Calculated properties

PET-MAD, in a cluster expansion on structures that the potential relaxed and DFT didn't gives LiAlSiS4 (I-4) (pair: Al Si) a disordering temperature T_dis (MLIP-CE) of 1449 K, a temperature at which the structure becomes fully disordered in a cluster expansion trained on machine-learning potential energies of 3793 K, an antisite fraction at 1000 K from an MLIP-based cluster expansion of 2.9 % and an ordering energy from an MLIP-based cluster expansion of 32 meV atom⁻¹.
DFT (r2SCAN) gives lutetium iron germanide (LuFe2Ge2) (I4/mmm) a G of 55 GPa and a Young's modulus of 143 GPa.
DFT (PBE) gives the La-Mg-Bi compound La2Mg3Bi4 (P-3m1) a volume of 34.0 Å³/atom.
r2SCAN+U gives hafnium vanadium oxide (HfVO3) (R3c) a maximum magnetic moment on an individual atom of 2.16 μ_B, a saturation magnetization of 0.00 T and an E(lowest non-FM order) − E(FM) of -37 meV per magnetic atom.
hybrid DFT (HSE06) gives Hg2GeTe4 (I-42m) a calculated energy band gap of 0.05 eV. Measurements on Hg2GeTe4 (I-4) find a band gap of 0.4 eV (polycrystal, Goldsmid-Sharp estimate from the measured Seebeck maximum).
r2SCAN0 gives actinium aluminum fluoride (AcAlF6) (R-3m) a volume of 12.0 Å³/atom.
r2SCAN+rVV10 gives RbSc2I2F5 (I4/mmm) a magnetization M of 0.00 μB/atom.
DFT (r2SCAN) gives ThCr2Si2-type SrCo2Si2 (I4/mmm) a formation energy per atom of -0.46 eV atom⁻¹.
r2SCAN+U gives potassium manganese oxide (KMnO2) (P21/m) a volume of 14.8 Å³/atom.
G₀W₀@r2SCAN predicts that cesium actinium oxide (CsAcO2) (R-3m) has a calculated smallest vertical QP gap minus fundamental QP gap (G₀W₀ without e–h interaction) of 0.00 eV.
DFT (r2SCAN) gives technetium phosphide (TcP3) (P21/m) a magnetization M of 0.00 μB/atom.
DFT (r2SCAN) predicts that Ag4P2O7 (P1) has a calculated density of 5.46 g cm⁻³ and an E_coh of 4.33 eV atom⁻¹. In the lab, Ag4P2O7 (phase not stated) shows a density of 5.306 g/cm³ (280.7 K).
r2SCAN+U predicts that lithium copper iron oxide (Li2CuFeO4) (I-4m2) has a maximum magnetic moment on an individual atom of 3.93 μ_B, a saturation magnetization of 0.00 T and an E(lowest non-FM order) − E(FM) of -153 meV per magnetic atom.
HSE06, on the structure from HSE06 gives lithium metaaluminate (LiAlO2) (I-42d) an ε∞ (HSE06) of 2.62.
r2SCAN+U gives TlFe(SeO4)2 (P321) (remark: the magnetic order is undecided) a maximum magnetic moment on an individual atom of 4.06 μ_B, a saturation magnetization of 0.31 T and an E(lowest non-FM order) − E(FM) of 0.0 meV per magnetic atom.
hybrid DFT (HSE06) predicts that lead zinc indium fluoride (PbZnInF7) (P1) has a calculated min. direct gap of 6.10 eV, a calculated density of 6.04 g cm⁻³ and an energy above the lowest-energy combination of other phases of 49 meV atom⁻¹.
DFT (r2SCAN) gives CeThN2 (P4/nmm) a maximum magnetic moment on an individual atom of 0.64 μ_B, a saturation magnetization of 0.14 T, a Fermi-level spin polarization magnitude of 38 % and an E(lowest non-FM order) − E(FM) of 1 meV per magnetic atom.
hybrid DFT (HSE06) gives DyBS3 (P63/m) (remark: 4f levels left out) a calculated min. direct gap of 2.88 eV.
DFT (r2SCAN) gives sodium lithium fluoride (NaLi2F3) (Cmc21) a volume of 11.4 Å³/atom.
r2SCAN+rVV10 gives magnesium diiodide (MgI2) (R-3m) a calculated density of 4.48 g cm⁻³, an energy above the lowest-energy combination of other phases of -654 meV atom⁻¹ and an E_coh of 2.80 eV atom⁻¹. When MgI2 (P-3m1) is measured, the density is 4.43 g/cm³ (298 K) and the cohesive energy is 180 kcal/mol.
G₀W₀@r2SCAN (with r2SCAN's spin-orbit coupling added) gives cesium tetrafluoroaurate(III) (CsAuF4) (I4/mcm) a calculated smallest direct gap from G0W0 with spin-orbit coupling of 7.00 eV and a calculated difference between the direct and fundamental band gaps (G0W0+SOC) of 0.00 eV.
DFT (r2SCAN) predicts that uranium titanium oxide (U2TiO6) (P2/c) has a calculated density of 9.07 g cm⁻³ and an energy above the lowest-energy combination of other phases of 19 meV atom⁻¹.
DFT (r2SCAN) gives calcium yttrium beryllium nitride (Ca2Y2BeN4) (I4/mmm) a volume of 14.4 Å³/atom.
DFT (r2SCAN) gives cesium manganese iron arsenide (Cs3Mn2Fe4As6) (Fmmm) a maximum magnetic moment on an individual atom of 3.89 μ_B, a saturation magnetization of 0.00 T, a Fermi-level spin polarization magnitude of 0.0 % and an E(lowest non-FM order) − E(FM) of -341 meV per magnetic atom.
r2SCAN+rVV10 predicts that PbCrO3 (Imma) has a formation energy per atom of -1.82 eV atom⁻¹.
r2SCAN+rVV10 predicts that cadmium(II) chloride (CdCl2) (P63mc) has a calculated min. direct gap of 4.20 eV. Experiment gives CdCl2 (R-3m) a band gap of 6.4 eV (single crystal, near-normal-incidence reflectance).
r2SCAN+U+rVV10 predicts that thallium iron chloride (Tl4Fe3Cl12) (I4/mmm) has a calculated min. direct gap of 1.35 eV.
hybrid DFT (HSE06) predicts that iron(III) oxide-hydroxide (FeO(OH)) (Imm2) has a calculated min. direct gap of 4.02 eV.
DFT (r2SCAN) predicts that barium hafnium niobium oxide (Ba2HfNbO6) (Fm-3m) has a volume of 14.2 Å³/atom.
DD-r2SCANH with spin-orbit coupling predicts that thallium yttrium selenide (TlYSe2) (R-3m) has a calculated energy band gap of 2.00 eV.
r2SCAN+rVV10 predicts that Na2MgS2 (P-3m1) has a calculated energy band gap of 3.01 eV.
DFT (r2SCAN) predicts that La2Mn2Si2N (C2/m) has a volume of 18.8 Å³/atom.